YClBr2 (C2/m), +2.25% biaxial strain in the (001) plane, other dimensions held / PET-MAD-S 1.6+D3(BJ) (machine-learned potential) (remark: without LO-TO splitting) / top zone-centre optical mode 259 cm^-1
Ag2Al (I4/mmm) / HSE06 hybrid DFT (remark: without LO-TO splitting) / top zone-centre optical mode 206 cm^-1
CuInTe2 (R3m) / DFT (PBEsol) (remark: without LO-TO splitting) / top zone-centre optical mode 188 cm^-1
BaSnF6 (Fm-3m), +1.6% biaxial strain in the (001) plane / r2SCAN meta-GGA (remark: without LO-TO splitting) / top zone-centre optical mode 587 cm^-1
ZrSi2-type HfGe2, -0.75% biaxial strain in the (001) plane / r2SCAN meta-GGA (remark: without LO-TO splitting) / top zone-centre optical mode 240 cm^-1
LiScAlBiO6 (R3), -3% uniaxial strain along [1-100] / r2SCAN meta-GGA (remark: without LO-TO splitting) / top zone-centre optical mode 697 cm^-1
PbSnS3 (C2/m) / SevenNet-l3i5 (machine-learned potential) (remark: without LO-TO splitting) / top zone-centre optical mode 323 cm^-1
HfNbCSn (P-6m2) / DFT (PBEsol) (remark: without LO-TO splitting) / top zone-centre optical mode 619 cm^-1
In4Al2As3Sb3 (P3m1), on the lattice of In4Al2P3Sb3 / DFT (PBEsol) (remark: without LO-TO splitting) / top zone-centre optical mode 370 cm^-1
CH4 (C2/c), at 8 GPa / rVV10 (remark: without LO-TO splitting) / top zone-centre optical mode 3168 cm^-1
Zr2PtAl3 (P3m1), on the lattice of Ti2PtAl3 / r2SCAN meta-GGA (remark: without LO-TO splitting) / top zone-centre optical mode 440 cm^-1
InSb2O4Br (P4/mmm) / DFT (PBEsol) (remark: without LO-TO splitting) / top zone-centre optical mode 551 cm^-1
GaSb (P4_2/mnm) / HSE06 hybrid DFT (remark: without LO-TO splitting) / top zone-centre optical mode 237 cm^-1 [experimental value: GaSb (zinc blende, F-43m): highest zone-centre phonon = 225.6 cm⁻¹ (Raman scattering)]
ordered Al0.5Ga0.5Sb0.25As0.75 (Pmm2) / DFT (PBEsol) (remark: without LO-TO splitting) / top zone-centre optical mode 368 cm^-1
Cs2NaRhI4Br2 (C2/m), on the lattice of Rb2NaRhI4Br2 / r2SCAN meta-GGA (remark: without LO-TO splitting) / top zone-centre optical mode 233 cm^-1
Ti6IrBi (Pm-3), +0.5% biaxial strain in the (001) plane / HSE06 hybrid DFT (remark: without LO-TO splitting) / top zone-centre optical mode 345 cm^-1
ordered ZnSe0.8Te0.2 (I-4m2) / Stillinger-Weber (force field) (remark: without LO-TO splitting) / top zone-centre optical mode 331 cm^-1
BaLaN (P4/nmm) / SevenNet-l3i5 (machine-learned potential) (remark: doubtful: it relaxed to a cell whose proportions differ from the given one's by over 8%; without LO-TO splitting) / top zone-centre optical mode 411 cm^-1
Zr5Co (P4/mmm), +4.5% shear strain between [100] and [001] / DFT (PBEsol) (remark: without LO-TO splitting) / top zone-centre optical mode 208 cm^-1
MoAl5 (P-62m) / MACE-MPA-0 (machine-learned potential) (remark: without LO-TO splitting) / top zone-centre optical mode 318 cm^-1
TaIrRhZn (I-4m2) / HSE06 hybrid DFT (remark: without LO-TO splitting) / top zone-centre optical mode 208 cm^-1
SbRh3 (Pm-3m) / DFT (PBEsol) (remark: without LO-TO splitting) / top zone-centre optical mode 234 cm^-1
NbPd2Al (P4/mmm), at 8 GPa / HISS (remark: without LO-TO splitting) / top zone-centre optical mode 333 cm^-1
YIn6GaN8 (P3m1) / DFT (PBEsol) (remark: without LO-TO splitting) / top zone-centre optical mode 643 cm^-1